Simulation summary

r2SCAN predicts that HfSn$_{2}$SiO$_{8}$ [C2/m] has a density of 7.197 g/cm³, a mean distance to the nearest neighbour of 1.902 Å, a lattice constant a of 9.122 Å, a lattice constant b of 6.186 Å, a lattice constant c of 4.678 Å and a β of the conventional cell of 90.51 °.
PBEsol predicts that Ga$_{4}$SbP$_{3}$ [P-43m] has a density of 4.661 g/cm³, a mean distance to the nearest neighbour of 2.408 Å, a lattice constant a of 5.602 Å and a mean distance from the Ga site to its 4 nearest neighbours of 2.428 Å.
PBE predicts that BaSrTi2O6 [Fm-3m] (+4.5% biaxial strain in the (001) plane) has a density of 5.130 g/cm³, a mean distance to the nearest neighbour of 2.180 Å, a shortest distance from O to its first shell of neighbours of 1.942 Å, a longest distance from O to its first shell of neighbours of 2.084 Å and a strain normal to the (001) plane of -2.618 %.
LDA gives TaAs [I41md] a density of 12.63 g/cm³, a mean distance to the nearest neighbour of 2.584 Å, a lattice constant a of 3.415 Å, a lattice constant c of 11.54 Å and a mean distance from the Ta site to its 6 nearest neighbours of 2.590 Å. Experiment gives it a = 3.437, c = 11.656 Å (NbAs type).
PBEsol predicts that Ag3Sb [Pmm2] has a density of 9.815 g/cm³, a mean distance to the nearest neighbour of 2.901 Å, a lattice constant a of 3.147 Å, a lattice constant b of 4.694 Å, a lattice constant c of 5.101 Å and a shortest distance from Ag to another atom of 2.884 Å. Experimentally, Ag3Sb (Pmm2) has a density of 9.72 g/cm³ (dyscrasite, calculated from X-ray cell) and a = 3.008, b = 4.828, c = 5.214 Å (diffraction, on the paper's own axes).
PBE gives TaNbVSi$_{6}$ [P2] a density of 6.444 g/cm³, a mean distance to the nearest neighbour of 2.534 Å, a lattice constant a of 4.714 Å, a lattice constant b of 6.525 Å, a lattice constant c of 4.756 Å and a β of the conventional cell of 119.7 °.
PBE gives ZnNiPCl [I-4m2] a density of 4.635 g/cm³, a mean distance to the nearest neighbour of 2.358 Å, a lattice constant a of 4.629 Å, a lattice constant c of 12.74 Å and a mean distance from the Zn site to its 5 nearest neighbours of 2.439 Å.
r2SCAN gives α-AlF$_{3}$ a density of 3.260 g/cm³, a mean distance to the nearest neighbour of 1.801 Å, a lattice constant a of 4.874 Å, a lattice constant c of 12.48 Å and a mean distance from the Al site to its 6 nearest neighbours of 1.801 Å. Measurements on AlF3 (R-3c) find a density of 3.18 g/cm³ and a = 4.925, c = 12.448 Å (VF3 type).
PBE+D3(BJ) predicts that Hf$_{2}$SSe$_{3}$ [P-3m1] (P-3m1 order with 25% unlike pairs) has a density of 7.363 g/cm³, a mean distance to the nearest neighbour of 2.626 Å, a lattice constant a of 3.689 Å and a lattice constant c of 23.95 Å.
PBE+D3(BJ) predicts that VMoS$_{2}$Te$_{2}$ [P3m1] has a density of 6.331 g/cm³, a mean distance to the nearest neighbour of 2.484 Å, a lattice constant a of 3.328 Å, a lattice constant c of 12.75 Å and a mean distance from the V site to its 3 nearest neighbours of 2.331 Å.
PBE+D3(BJ) predicts that TaTiS$_{2}$Se$_{2}$ [P-6m2] has a density of 6.270 g/cm³, a mean distance to the nearest neighbour of 2.510 Å, a lattice constant a of 3.361 Å, a lattice constant c of 12.21 Å and a mean distance from the Ti site to its 6 nearest neighbours of 2.539 Å.
PBE predicts that TaRuC$_{2}$ [P4/mmm] has a density of 11.85 g/cm³, a mean distance to the nearest neighbour of 2.199 Å, a lattice constant a of 3.110 Å, a lattice constant c of 4.434 Å and a mean distance from the Ru site to its 6 nearest neighbours of 2.205 Å.